WMo2Si6 [C222]; r2SCAN meta-GGA; volume per atom: 13 A^3/atom
monoclinic PdCuTeSe$_{3}$ [Pc, monoclinic]; r2SCAN meta-GGA; volume per atom: 22 A^3/atom
triclinic GaYK$_{2}$Te$_{4}$ [P$\bar{1}$, triclinic]; r2SCAN meta-GGA; volume per atom: 36 A^3/atom
monoclinic cesium tin chloride [P2$_{1}$/c, monoclinic]; DFT (PBE); volume per atom: 39 A^3/atom; vs experimental value: volume = 34.30 Å³/atom (diffraction)
orthorhombic Al$_{2}$Sr$_{3}$Ge$_{2}$ [Immm, orthorhombic]; DFT (PBE); volume per atom: 29 A^3/atom
orthorhombic MoCsSe$_{2}$ [Cmmm, orthorhombic]; r2SCAN meta-GGA; volume per atom: 31 A^3/atom
tetragonal SnSrCs$_{2}$I$_{6}$ [P4/mmm, tetragonal]; r²SCAN+rVV10; volume per atom: 49 A^3/atom
tetragonal PtIrMn$_{2}$ [I4/mmm, tetragonal]; DFT (PBE); volume per atom: 14 A^3/atom
orthorhombic SnPtS [Pmn2$_{1}$, orthorhombic]; DFT (PBE); volume per atom: 21 A^3/atom
orthorhombic Li$_{2}$SiS$_{3}$ [Cmc2$_{1}$, orthorhombic]; r2SCAN meta-GGA; volume per atom: 20 A^3/atom
Hf5V2O13 [C2/m]; DFT (PBE); volume per atom: 14 A^3/atom
LaAuSb2 [P4/nmm]; r2SCAN meta-GGA; volume per atom: 26 A^3/atom; vs experimental value: volume = 25.66 Å³/atom (diffraction)